compound, symmetry, system, experiment, method, remark, volume [Å³ per atom]
V, Im-3m, +0.75% uniaxial strain along [111], unstrained V (Im-3m): volume = 13.82 Å³/atom (diffraction), PBEsol, -, 13.0
monoclinic Ta2CdO6, "C2/m, No. 12", -, -, MACE-MPA-0 (machine-learned potential), -, 13.9
trigonal TiBaO3, "P3m1, No. 156", -, TiBaO3 (R3m): volume = 12.84 Å³/atom (diffraction), PBEsol+U, -, 13.7
monoclinic MnCdTe2, "Cm, No. 8", +1% (001) biaxial strain, -, SevenNet-0 (machine-learned potential), -, 34.5
rhombohedral YClAt2, "R3m, No. 160", -, -, rev-vdW-DF2, -, 35.8
NiAgAs, F-43m, -, -, HSE06, -, 16.2
monoclinic ordered In0.8Al0.2P0.4Sb0.6, "C2, No. 5", -, -, r2SCAN, -, 29.7
orthorhombic Y2LaO4, "Cmcm, No. 63", +1.5% (001) biaxial strain, -, HSE06, -, 14.9
trigonal Pt2Co3, "P-3m1, No. 164", +1.5% (0001) biaxial strain, -, PBEsol, -, 12.9
monoclinic ordered Cs0.5Rb0.5InBr2, "C2, No. 5", "C2 ordering, 100% unlike pairs", -, PBEsol, -, 39.0
orthorhombic SnZnAs2, "Fdd2, No. 43", -, SnZnAs2 (I-42d): volume = 25.04 Å³/atom (diffraction), PBEsol, -, 25.1
In3Se2S, Immm, -, -, r2SCAN, -, 24.4
SnNi5, P-62m, -, -, PET-OMat-S (machine-learned potential), -, 12.2
orthorhombic TaLu2YO7, "Cmcm, No. 63", -, -, r2SCAN, -, 12.8
Sc9Al3O2, P-3m1, -1.2% uniaxial strain along [11-20], -, MACE-MPA-0 (machine-learned potential), -, 18.3
triclinic C10H4O2S4, "P-1, No. 2", -, "volume = 12.97 Å³/atom (173 K, diffraction)", r2SCAN+rVV10, -, 12.6
VAl2Fe, Cccm, -, -, SevenNet-0 (machine-learned potential), doubtful: it relaxed to a cell whose proportions differ from the given one's by over 8%, 13.4
monoclinic C18H12N2O2, "C2, No. 5", under an applied pressure of 2 GPa, -, PET-OMat-S+D3(BJ) (machine-learned potential), -, 8.8
InS, P63/mmc, at 8 GPa, InS (Pnnm) at ambient pressure: volume = 23.29 Å³/atom (diffraction), r2SCAN+D3(BJ), -, 22.7
monoclinic PtTiS2Se2, "Pm, No. 6", -, -, MACE-MPA-0+D3(BJ) (machine-learned potential), -, 20.2
orthorhombic In2GeS, "Pmm2, No. 25", -, -, PET-OMat-S (machine-learned potential), -, 29.1
monoclinic MoTa2Te3S3, "Cm, No. 8", -, -, optPBE-vdW, -, 24.0
monoclinic C10H8N6, "P21, No. 4", under an applied pressure of 1 GPa, "C10H8N6 (P21) at ambient pressure: volume = 9.85 Å³/atom (296 K, diffraction)", HSE06+D3, -, 9.8
hexagonal AlZnY, "P63/mmc, No. 194", -, -, PBEsol, -, 20.1